Calculated properties

With optB88-vdW, we obtain for a (110) slab of Ca₂AgN [Cmcm] (10.4 Å thick layer) (remark: doubtful: it includes the strain energy of another functional's geometry) a surface energy of 1.22 J/m2.
Calculations on a (112̄0) slab of CdZn₂STe₂ [P3m1] (4.2 Å thick layer) with DFT (PBEsol) yield an ionization potential of 5.55 eV.
Calculations on a (010) slab of FeBi₂HfO₆ [P2₁/c] (6.0 Å thick layer) with r2SCAN meta-GGA yield an ionization potential of 4.07 eV.
Calculations on vanadium substituting for Ta in Hf₂TaMoSi₂ [Pmc2₁] (1 in every 4 substituted) with r2SCAN meta-GGA yield a lattice constant a of 3.520 Å, a lattice constant b of 8.259 Å, a lattice constant c of 6.910 Å, a mean distance from the doped site to its 6 nearest neighbours of 2.595 Å and a change in volume per atom of -1.203 %.
Calculations on a (101̄0) slab of LaIr [P6₃/mmc] (11.5 Å thick layer) with HSE06 hybrid DFT yield a theoretical band gap of 0.00 eV.
Calculations on a (112̄0) slab of Sc₄Au₂CuGa [R3̄m] (7.0 Å thick layer) with HSE06 hybrid DFT yield a density of states within about 0.2 eV of the Fermi level of 0.484 states/eV per atom.
With r2SCAN meta-GGA, we obtain for a (001) slab of Hf₅Bi₄ [I4/m] (5.7 Å thick layer) a surface energy of 1.13 J/m2.
Calculations on HfW₃Mo₄N₈ [Pm] with r2SCAN meta-GGA yield a density of states within about 0.4 eV of the Fermi level of 0.352 states/eV per atom.
Calculations on CsKPb₂Br₆ [Amm2] with r2SCAN meta-GGA yield a hole mass (harmonic mean over directions) of 0.736 m_e, a shear modulus (Hill average) of 7.56 GPa, a Young's modulus (Hill average) of 19.97 GPa, an energy of mixing from CsPbBr3 and KPbBr3 in the Cmcm structure of 1.662 meV/atom, a Poisson's ratio (Hill average) of 0.320 and a longitudinal speed of sound in a polycrystal of 2.438 km/s.
Calculations on neutral Ga on the Se site (site 2 of 3) in ordered GaSe₀.₅S₀.₅ [Cm] (36 atoms per supercell) with HSE06+D3(BJ) yield a theoretical widest gap near the Fermi level of 1.075 eV and a theoretical gap between filled and empty levels of 0.000 eV.
With vdW-DF2, we obtain for Bi substituting for S (4-fold site) in silver aluminium sulfide [P3m1] (doped with 12.5% bismuth) (remark: doubtful) a net spin moment of the cell of 0.355 μB and a largest spin moment on one atom of 0.092 μB.
With DFT (PBEsol), we obtain for a neutral O vacancy (site 1 of 2) in La2NiGaO6 [C2/m] (40-atom cell) a mean outward shift of the defect site's first shell of neighbours of 0.004 Å and a largest shift of a host atom of 0.161 Å.
Measurements on ZnSe (F-43m) find an electron affinity of 4.1 eV. With HISS, we obtain for a (112̄0) slab of zinc selenide [R3m] (10.0 Å thick layer) an electron affinity of 3.39 eV.
With PET-OMat-S (machine-learned potential), we obtain for Cr5Mn [C2/m] a formation energy of 0.01 eV/atom.
When bulk PbHfO3 (perovskite, Pbam) is measured, the band gap is 3.4 eV (optical measurement). Calculations on a (110) slab of lead hafnate [C2/m] (14.9 Å thick layer) with r²SCAN+rVV10 yield a theoretical band gap of 2.87 eV.
With HISS, we obtain for a (110) surface slab of Ti₄IrCu (thickness ~8 Å, Li replacing the outermost Cu atoms) (remark: doubtful) a work function of 3.71 eV.
Calculations on fergusonite yttrium niobate [C2/c] with r2SCAN meta-GGA yield a shear modulus (Hill average) of 65.04 GPa, a Young's modulus (Hill average) of 170.8 GPa, a Poisson's ratio (Hill average) of 0.313, a longitudinal speed of sound in a polycrystal of 6.577 km/s, a transverse speed of sound in a polycrystal of 3.431 km/s and an elastic Debye temperature of 494.9 K.
With DFT (PBEsol), we obtain for Al substituting for Ga (next to 9 Mn) in Mn₆Ga₅ [P6₃/mmc] (1 in every 20 substituted) a density of states within about 0.4 eV of the Fermi level of 0.743 states/eV per atom, a spin polarisation near the Fermi level of 20.86 %, a net spin moment of the cell of 46.11 μB and a largest spin moment on one atom of 2.356 μB.
With PBEsol+DMFT, we obtain for TbNi2Ge2 [I4/mmm] (remark: 4f levels left out) a theoretical band gap of 0.00 eV.
With r2SCAN meta-GGA, we obtain for a (112̄0) slab of Ru₃Ir₂Ni [P3m1] (5.4 Å thick layer) a work function of 4.68 eV.
Calculations on Al substituting for Ga in LaPd₂Ga [R3̄m] (1 in every 8 substituted) with BEEF-vdW (remark: doubtful: it includes the strain energy of another functional's geometry) yield a substitution energy of -0.17 eV.
Calculations on a sheet of ZrICl [C2/m] (2 layers) with PET-OMAD-S+D3(BJ) (machine-learned potential) yield a cleavage energy of 0.55 J/m2.
Calculations on Ti₂MnSe₄S₂ [C2/m] with HSE06 hybrid DFT (remark: doubtful: it includes the strain energy of another functional's geometry) yield a formation energy of -1.06 eV/atom.
Calculations on Li2Ba2ZrS5 [C2/m] with PET-OMat-S (machine-learned potential) yield a shear modulus (Hill average) of 24.80 GPa, a Young's modulus (Hill average) of 61.85 GPa, a Poisson's ratio (Hill average) of 0.247, a longitudinal speed of sound in a polycrystal of 4.423 km/s, a transverse speed of sound in a polycrystal of 2.564 km/s and an elastic Debye temperature of 294.6 K.